| Crystal | Symmetry | System | Method | Result | experiment |
|---|---|---|---|---|---|
| PdZr$_{15}$O$_{32}$ (210) surface | #1 | - | r²SCAN | surface formation energy 1.25 J/m^2 | - |
| GdGaO3 | Pnma | - | r2SCAN+rVV10 | cell volume per atom 11.1 Å^3/atom | - |
| Ti$_{5}$N$_{4}$ (10$\bar{1}$4) surface | #164 | - | r²SCAN | electron work function 2.95 eV | - |
| Ba$_{2}$W$_{2}$N$_{5}$ | #14 | - | r²SCAN | G-modulus 23 GPa; E-modulus 59 GPa | - |
| CaTa2O4 | Pbcm | - | HSE | heat of formation -2.76 eV/atom | - |
| Mg$_{3}$HgTe$_{4}$ | #121 | - | r2SCAN+rVV10 | heat of formation -0.80 eV/atom | - |
| Ba3In2O5Te | Pmma | no spin | r²SCAN | cell volume per atom 19.8 Å^3/atom | - |
| Ta$_{8}$Mn (411) surface | #139 | - | r²SCAN | surface formation energy 2.74 J/m^2 | - |
| CaP | P-62m | - | HSE06+D3 | theoretical E$_{gap}$ 1.02 eV | - |
| Zn$_{8}$Ge$_{4}$Si$_{4}$BiP$_{15}$ | #1 | - | r2SCANh | theoretical E$_{gap}$ 1.59 eV | - |
| Ni$_{3}$Pt$_{4}$Al (114) surface | #139 | no spin | r²SCAN | surface formation energy 1.88 J/m^2 | - |
| BaGa$_{2}$SiSe$_{6}$ (110) surface | #1 | - | r2SCAN+rVV10 | surface formation energy 0.52 J/m^2 | - |
| silver(I) arsenate | #218 | - | HISS | theoretical E$_{g}$ (HISS) 2.10 eV; theoretical difference between the lowest direct and fundamental band gaps (E$_{dir}$ − E$_{g}$) in HISS 0.14 eV | optical gap = 1.55 eV (from a Tauc plot for direct transitions, at an unstated temperature, by diffuse reflectance, on a powder) |
| NaInSe$_{2}$ | #166 | no spin | r2SCAN+rVV10 | heat of formation -1.01 eV/atom | - |
| Pd4Ge | P-1 | - | r²SCAN | cell volume per atom 14.9 Å^3/atom | - |
| CdBr2 | P63mc | - | HSE06+D3 | cell volume per atom 28.0 Å^3/atom | - |
| Zr$_{5}$Sn$_{3}$O (0001) surface | #193 | - | BEEF-vdW, on RPBE's structures | H adsorption energy (BEEF-vdW) -1.03 eV | - |
| Zn$_{2}$(BO$_{3}$)(OH) | #4 | - | r2SCAN+rVV10 | net magnetic moment μ 0.00 μB per atom | - |
| Li5Ba2Cd12 | R-3m | - | r2SCAN+rVV10 | heat of formation -0.26 eV/atom | - |
| niobium diselenide | #59 | - | r2SCAN+rVV10 | cell volume per atom 22.1 Å^3/atom | NbSe2 (P-6m2): volume = 21.56 Å³/atom (diffraction) |
| spinel Lu$_{2}$CdSe$_{4}$ (111) surface | - | - | r²SCAN | surface formation energy 0.69 J/m^2 | - |
| rhombohedral Al4C3 | R-3m | neutral C vacancy | r²SCAN | M$_{tot}$(with vacancy) − M$_{tot}$(pristine) 0.00 μ_B | - |
| cubic strontium stannate | - | - | r2SCAN+rVV10 | energy of the next band above the CBM at the same k-point, relative to the CBM 3.51 eV; smallest separation ΔE$_{min}$ to the next band for near-edge hole states 0.00 eV; effective hole mass m$_{h}$* along the direction of smallest mass 1.85 m_0; maximum eigenvalue of the hole effective-mass tensor 1.85 m_0; abs(E$_{v}$↑ − E$_{v}$↓) 0.00 eV; VB1–VB2 splitting at the VBM 0.00 eV | - |
| Zr$_{4}$IrCu (312) surface | #97 | - | r²SCAN | surface formation energy 1.86 J/m^2 | - |